BaIBr [#62]
functional: DFT (PBEsol)
remark: without LO-TO splitting
top zone-centre optical mode: 123 cm^-1

MgZrRhCu [#216]
functional: PET-OMat-S (machine-learned potential)
V/N: 17 Å^3/atom

Zn₃SSe₂ [#156]
functional: PET-OMat-S (machine-learned potential)
Tr(κ_L)/3 at 300 K: 10.91 W m⁻¹ K⁻¹
basal-plane (⊥ c) lattice thermal conductivity at T = 300 K: 11.40 W m⁻¹ K⁻¹
lattice thermal conductivity in the c direction at 300 K: 9.946 W m⁻¹ K⁻¹
average κ_L at 300 K (isotopically pure): 11.29 W m⁻¹ K⁻¹

Ti₂PtNiSi₂ [#31]
functional: TASK
remark: doubtful: the average over energy may be far from the value at the Fermi level itself, and can even change the other way
DOS near E_F (about ±0.4 eV): 0.369 states/eV per atom

Ca₂SiTe₄ [#121]
functional: HSE06 hybrid DFT
calculated energy band gap: 2.2 eV

gamma-MgH2 [Pbcn], started as Pbcn
functional: HSE06 hybrid DFT
calculated min. direct gap: 4.891 eV

LaPd2Al [R-3m]
functional: DFT (PBEsol)
V/N: 20 Å^3/atom

MgY₂GeO₆ [#148]
functional: HSE06 hybrid DFT
ΔE_f: -3.0 eV per atom

Mg4S2SeTe [P4mm]
functional: SCAN+rVV10
V/N: 21 Å^3/atom

Y₂ScRh₃Ni₃In₃ [#44]
functional: r2SCAN+rVV10
V/N: 17 Å^3/atom

Y₃Sc₂InN₆ [#65]
functional: r2SCAN meta-GGA
bulk modulus K: 178 GPa

scheelite-type CaMoO₄ [#88], uniaxial strain ε = +1.5% along [110]
functional: r2SCAN meta-GGA
calculated energy band gap: 3.8 eV
experimental value: unstrained CaMoO4 (I41/a): band gap = 4.76 eV (single crystal, optical absorption edge)

Nb₂CoIr₃ [#166]
functional: PBEsol+DMFT
largest local d moment surviving at long times in the paramagnet: 0.456 μB
max. d-shell μ_inst: 1.748 μB
quasiparticle mass enhancement: 1.255

GeTi₂SiSb₂ [#115]
functional: r2SCAN meta-GGA
c-axis resistivity–mean free path product: 44.94 10⁻¹⁶ Ω m²

chalcopyrite CuInS₂
functional: HSE06 hybrid DFT
wavenumber of the lowest-lying optical phonon at the Brillouin zone centre (negative if imaginary): 71.25 cm^-1

W₃VSi₂C₆ [#156]
functional: HSE06 hybrid DFT
V/N: 12 Å^3/atom